Calculated properties

We ran HSE06 on a molybdenum-for-gallium substitution (MoGa) in GaN (gallium nitride) (1-in-18 replacement) (remark: doubtful: the moment doesn't fit the electron count, so bands are partly filled on this k-mesh) and found that its calculated widest gap near the Fermi level is 1.895 eV, its calculated gap between filled and empty levels is 0.000 eV, its net spin moment of the cell is 1.25 μB and its largest spin moment on one atom is 1.039 μB. When undoped GaN (wurtzite, P63mc) is measured, the band gap is 3.4 eV (optical).
We ran vdW-DF-cx on LaYAl$_2$O$_6$ (lanthanum yttrium aluminum oxide) (space group Imm2) and found that its calculated widest gap near the Fermi level is 4.071 eV and its calculated gap between filled and empty levels is 4.071 eV.